Crystal; Symmetry; Case; Method; Remark; Result; expt.
Pd9AuSn2; P4/mmm; neutral Sn-on-Pd antisite (site 1 of 4), 24-atom cell; MS1; -; density of states within about 0.4 eV of the Fermi energy 0.591 states/eV per atom; -
RhNb; Pmma, orthorhombic; In on the Nb site (In_Nb) (site 1 of 2), site fraction 1/12; DFT (r2SCAN); -; "cell length a 13.70 Å; b 2.867 Å; lattice parameter c 4.813 Å; ⟨dNN⟩ (dopant site, 12-fold coordination) 2.831 Å; atomic volume change ΔΩ/Ω0 0.687 %"; -
InP; -; Hf on the In site (Hf_In), site fraction 1/16; DFT (r2SCAN); -; substitution energy E_sub 0.24 eV; -
K2SCl6; Fm-3m; O substituting for Cl, 1 in 24; hybrid DFT (HSE06); -; "theoretical largest energy gap near the Fermi level 2.553 eV; theoretical E_LUMO − E_HOMO 0.000 eV"; -
TiZrHf2N4; P3m1, trigonal; -; DFT (PBEsol); -; density of states within about 0.4 eV of the Fermi energy 0.280 states/eV per atom; -
NiB; Pnma, orthorhombic; -; DFT (PBEsol); -; atomic volume 7.9 Å³ per atom; NiB (Cmcm): volume 8.02 Å³/atom (diffraction)
Au3CuNi5; Imm2, orthorhombic; -; MACE-MPA-0 (machine-learned potential); -; "shear modulus (VRH average) 54.90 GPa; isotropic Young's modulus in the Voigt–Reuss–Hill (VRH) scheme 147.2 GPa; Γ-point frequency of the computational cell's topmost phonon branch 218.1 1/cm; formation energy referenced to the I4/mmm phases of Ni5Cu4 and Ni5Au4 5.098 meV atom⁻¹; Poisson's ratio νH in the Hill approximation 0.340; aggregate compressional wave velocity VP 4.179 km/s"; -
InSb; -; W on the In site (W_In), site fraction 1/16; r2SCAN+D3(BJ)-ATM; doubtful: the moment doesn't fit the electron count, so bands are partly filled on this k-mesh; "net spin magnetic moment per cell 1.25 μB; highest spin magnetic moment among all atomic sites 0.858 μB"; -
NiYb2BaO5 (100); Immm, orthorhombic; 3.7 Å thick film; optPBE-vdW; 4f moments left out; highest spin magnetic moment among all atomic sites 1.460 μB; -
MgSiPAs (010); Cc, monoclinic; 16.5 Å thick film; HISS; doubtful: it includes the strain energy of another functional's geometry; surface energy σ 0.88 J m⁻²; -
Cu4AgCo (110); P4mm, tetragonal; 3.7 Å thick film; hybrid DFT (HSE06); -; net spin moment 0.31 μ_B/atom; -
In2Zn2S5; R3m, rhombohedral; Se on the S site (Se_S) (next to 1 Zn), site fraction 1/20; rVV10; -; substitution energy E_sub 0.51 eV; -
VNbTa3 (100); C2/m, monoclinic; 6.6 Å thick film; hybrid DFT (HSE06); -; theoretical electronic band gap 0.00 eV; -
BiEu2Sb2; Immm, orthorhombic; -; hybrid DFT (HSE06); -; theoretical electronic band gap 0.00 eV; -
Mn2Se3; R-3, rhombohedral; -; DFT (r2SCAN); -; net spin moment 1.44 μ_B/atom; -
SnCd3Se4; I-42m, tetragonal; Ga on the Sn site (Ga_Sn), site fraction 1/4; hybrid DFT (HSE06); -; "theoretical largest energy gap near the Fermi level 0.455 eV; theoretical E_LUMO − E_HOMO 0.000 eV"; -
SnMnCs2Te4; P-1, triclinic; Fe on the Mn site (Fe_Mn), site fraction 1/4; r2SCAN+rVV10; -; "theoretical largest energy gap near the Fermi level 0.763 eV; theoretical E_LUMO − E_HOMO 0.763 eV"; -
SnSrS2 (100); Pmn2_1, orthorhombic; 10.4 Å thick film; DFT (PBEsol); -; theoretical electronic band gap 0.55 eV; -
In3AsS2; Immm; (010) surface, 11.1 Å film; DFT-LDA; -; work function 4.18 eV; -
Bi3Au3Ba; P6_3/m, hexagonal; -; DFT (PBEsol); -; bulk modulus 52 GPa; -
VMoN2; P-6m2; (11-20) surface, 4.2 Å film; hybrid DFT (HSE06); doubtful: it includes the strain energy of another functional's geometry; surface energy σ 2.97 J m⁻²; -
Hf5TiC3N3; P3m1; B substituting for N (site 2 of 3), 1 in 9; DFT (r2SCAN); -; "cell length a 3.225 Å; lattice parameter c 15.76 Å; ⟨dNN⟩ (dopant site, 6-fold coordination) 2.304 Å; atomic volume change ΔΩ/Ω0 1.042 %"; -
In3Te4; R-3m, rhombohedral; -; N12; -; density of states within about 0.4 eV of the Fermi energy 0.240 states/eV per atom; -
FeNi; -; slab cut parallel to the (110) plane, parent-cubic {100} orientation, thickness of about 9 Å, with replacement of the outermost iron by ruthenium; WC; -; "density of states within about 0.2 eV of the Fermi energy 1.353 states/eV per atom; spin polarisation near the Fermi level 7.65 %; highest spin magnetic moment among all atomic sites 2.573 μB"; -
Zr2NbBi; P4/mmm; -; MACE-MPA-0 (machine-learned potential); without LO-TO splitting; top zone-centre optical mode 135 1/cm; -
GaCoRhFe (110); F-43m, cubic; 6.2 Å thick film; HISS; -; theoretical electronic band gap 0.00 eV; -
zinc-blende AlP; -; Te on the Al site (Te_Al), doped with 3.7% tellurium; SCAN; doubtful; "net spin magnetic moment per cell 0.247 μB; highest spin magnetic moment among all atomic sites 0.037 μB"; -
CaZn2Bi2; P-3m1; -; DFT (PBEsol); -; "density of states within about 0.2 eV of the Fermi energy 0.075 states/eV per atom; elastic modulus C11 69.46 GPa; elastic modulus C12 36.05 GPa; elastic modulus C13 26.96 GPa; elastic modulus C33 64.01 GPa; elastic modulus C44 -12.50 GPa"; -
Sr2As; I4/mmm, tetragonal; neutral Sr vacancy defect (v_Sr) (8-fold site), 30-site supercell; DFT (r2SCAN); -; "average nearest-neighbor outward relaxation at the defect site -0.136 Å; greatest distance moved by any host atom 0.499 Å"; -
HfSc2B6; P6/mmm, hexagonal; -; DFT (PBEsol); -; atomic volume 9.8 Å³ per atom; -
Hg2CdTe3; Cc, monoclinic; -; DFT (r2SCAN); -; closest atom–atom distance 2.837 Å; -
TiZr2O6; P4_2/mnm, tetragonal; -; hybrid DFT (HSE06); -; formation energy per atom -3.41 eV/atom; -